With r2SCAN meta-GGA, we obtain for the calcium magnesium silicide CaMgSi [No. 129] an E_form of -0.5 eV per atom.
With r2SCAN+rVV10, we obtain for the (10-10) surface of LaAlF6 [R-3] an E_surf of 0.8 J m⁻².
With r2SCAN meta-GGA, we obtain for SrZnCl4 [I41/a] a volume of 25 Å³/atom.
With r2SCAN+rVV10, we obtain for a (001)-oriented surface of ThBi2 intermetallic [No. 129] an E_surf of 0.8 J m⁻².
With our DFT code (PBEsol), we obtain for C: diamond with 3 C removed, in charge state −1, structure 0a1ef9 an energy relative to the initial configuration of 2.02 eV.
Calculations on the (100) surface of Cs2PbO2 [P21/c] with r2SCAN+rVV10 yield an E_surf of 0.3 J m⁻².
Calculations on the lithium strontium niobium oxide LiSr3NbO6 [No. 167] with r2SCAN meta-GGA yield a magnetic moment per atom of 0.0 μB/atom.
Calculations on YBi(PO4)2 [I-4m2] with an optimally tuned hybrid with spin-orbit coupling yield a theoretical band gap E_g of 6.1 eV.
Calculations on Al10Ga26N36:Mg with HSE06 multiphonon capture (equal parabolas, linear coupling) plus radiative capture yield a common logarithm of the hole capture coefficient C_h of -4.22 cm³/s.
Calculations on YNbN2Br2 [No. 13] with r2SCAN+rVV10 yield a volume of 22 Å³/atom.
With r2SCAN+rVV10, we obtain for a (0001)-oriented surface of Au6In3Pb intermetallic [No. 164] an E_surf of 0.4 J m⁻².
Calculations on the yttrium palladium germanide YPdGe2 [No. 71] with r2SCAN meta-GGA yield a theoretical band gap E_g of 0.0 eV.
With VASP (PBE), we obtain for Sn in Si(001) at +1% strain under As at Δμ = −0.47 eV a surface-clearing potential of -0.856 eV, a mean surface stress of 1.73 N/m, a distance to the nearest phase boundary of 0.39 eV and a ΔE_seg of -0.514 eV.
With r2SCAN+rVV10, we obtain for Ca2AsCl [No. 141] a volume of 26 Å³/atom.
Calculations on the strontium iridium iodide Sr2Ir2I [No. 187] (face: (0 0 1)) with a learned potential, on slabs that it relaxed and DFT didn't yield a Wulff-averaged surface energy from slabs optimized by a machine learning interatomic potential without DFT relaxation of 0.75 J m⁻², a percentage area of the dominant form in the equilibrium habit, from slabs optimised with a machine-learned interatomic potential and not DFT of 37 %, an equilibrium crystal shape (ECS) flatness (slabs relaxed by ML potential, not DFT) of 2.06, an elongation of the Wulff construction from slabs optimized with a machine learning interatomic potential but not with DFT of 1, an ECS sphericity from MLFF-relaxed slabs without DFT relaxation of 0.87 and a {001} contribution to the surface area of the equilibrium crystal shape (ECS), from slabs optimized with an ML potential rather than DFT of 37 %.
Calculations on InHf2SbO8 [No. 15] with r2SCAN meta-GGA yield a hydrogenic donor ionization energy E_D of 35.67 meV, an effective Bohr radius of a hydrogenic donor of 12.2 Å and a static dielectric constant for point-charge screening of 16.2.
With HSE06 defect energies in mass action, we obtain for SiC (polytype 4H, dopant Al, dopant concentration 10^20.2/cm³, growth temp. 1970 °C, anion share 1) a log₁₀(p/cm⁻³) of 19.21, a log10 of the compensating charge concentration in cm⁻³ of 17.42, a decimal logarithm of the solubility in atoms per cubic centimetre of 20.04 and a chemical-potential supersaturation of 0.133 eV.
Calculations on the lutetium bismuth oxide LuBiO4 [No. 125] with r2SCAN+rVV10 yield an E_form of -2.3 eV per atom.
Calculations on the calcium aluminum selenide CaAl2Se4 [No. 66] (ion: Ca, by: vacancy) with the learned potential PET-MAD (on structures that it relaxed and DFT didn't) yield a calcium vacancy migration energy E_m (machine-learning interatomic potential) of 0.50 eV and a Ca vacancy migration barrier for 3D diffusion (machine-learning potential) of 3.96 eV.
With our DFT code (rVV10), we obtain for LAU-type SiO2 containing 4 bridging CH2 groups a bulk modulus under uniform strain of 29.0 GPa, a static dielectric constant of 3.45 and a mass per unit volume of 1.70 g/cm^3.
With r2SCAN meta-GGA, we obtain for the cesium platinum phosphide CsPt2P2 [No. 12] an E_form of -0.7 eV per atom.
With r2SCAN meta-GGA, we obtain for alpha-LiAlO2 [No. 166] a crystallographic density D_x of 3.42 g/cm^3, an E_compound − E_competing phases of -83 meV atom⁻¹ and an atomisation energy per atom of 5.68 eV per atom. Experiment gives LiAlO2 (R-3m) a density of 3.401 g/cm³ (α).
Calculations on Sc3PbH [Pm-3m] with r2SCAN+rVV10 yield a volume of 18 Å³/atom.
With r2SCAN+rVV10, we obtain for a (110)-oriented surface of RhSbO4 [No. 109] an E_surf of 1.8 J m⁻².
With r2SCAN meta-GGA, we obtain for the potassium copper sulfide KCu3S2 [No. 164] a volume of 23 Å³/atom. In experiments on KCu3S2 (C2/m), the volume is 18.23 Å³/atom (diffraction).
Calculations on BC2N [No. 38] with HSE06 hybrid DFT yield a theoretical min. direct gap of 1.82 eV.
With GGA-PBE, we obtain for CuAu3 [Pm-3m] an E_form of 0.0 eV per atom. In experiments on CuAu3 (phase not stated), the formation enthalpy is -16.1 kJ/mol (298 K).
With HSE06 hybrid DFT, we obtain for the strontium lead hafnium oxide Sr2PbHf2O7 [No. 139] a theoretical band gap E_g of 4.6 eV.
Calculations on GeS [No. 14] with r2SCAN+D4 yield a crystallographic density D_x of 4.03 g/cm^3 and an E_compound − E_competing phases of 30 meV atom⁻¹. Experiment gives GeS (amorphous) a density of 3.31 g/cm³ (red-brown form, specific gravity).
With r2SCAN+rVV10, we obtain for YAgPo2 [P-421m] a volume of 31 Å³/atom.
With r2SCAN meta-GGA, we obtain for SrLa3ZnGa5 intermetallic [No. 38] a magnetic moment per atom of 0.1 μB/atom.
Calculations on HfTi2B2C2 [R3m] with GGA-PBEsol yield an E_form of -1.0 eV per atom.